Computed values

compound, symmetry, case, theory, computed minimum direct energy gap [eV], measured
Cd2 Se3 Zn1, Imm2, -, HSE06 hybrid DFT, 1.696, "Cd2 Se3 Zn1 (alloy, P63mc): band gap 1.99 eV (295 K, photoluminescence)"
Al1 Cu2 Ga1 O4, P-3m1, pressure: 4 GPa, HSEsol, 3.814, -
CdIn2SiN4, I-42m, at 5 GPa, GLLB-SC, 1.820, -
ordered CdS0.5Se0.5, P-4m2, "biaxial ε∥ = +3%, (110) plane", B3LYP, 1.720, -
Al2 S2 Te1, I41md, in the unit cell of Ga2S2Te, HSE06 hybrid DFT, 3.718, -
Sr2AgAuO4, C2/m, +0.5% biaxial strain in the (100) plane, r2SCAN meta-GGA, 1.113, -
Rb3K3Hg3Te2Se, Imm2, at 3 GPa, M08-HX, 4.591, -
Al1 Br1 I2, Cm, -, RS-DDH, 4.497, -
Ba1 Cu1 La1 Se3, Cmcm, -, HSE06 hybrid DFT, 2.248, -
AuInTe2, P1, "+1.6% biaxial strain in the (001) plane, other dimensions held", GGA-PBEsol, 0.655, -
Br5 Cl1 Pb2 Sr1, Cm, in the unit cell of CaPb2Br5Cl, r²SCAN+D3(BJ), 3.853, -
tetragonal perovskite PbTiO3, -, "+4.5% (110) biaxial strain, out-of-plane dimension fixed", r²SCANh, 3.861, -